Computed values

Q: What does r2SCAN give for Ge3As2 in C2/m?
A: The volume is 26.7 Å³/atom.

Q: What does r2SCAN+rVV10 give for NbCl5 in P-1?
A: The volume is 25.9 Å³/atom.
As measured, NbCl5 (C2/m) has a volume of 26.88 Å³/atom (diffraction).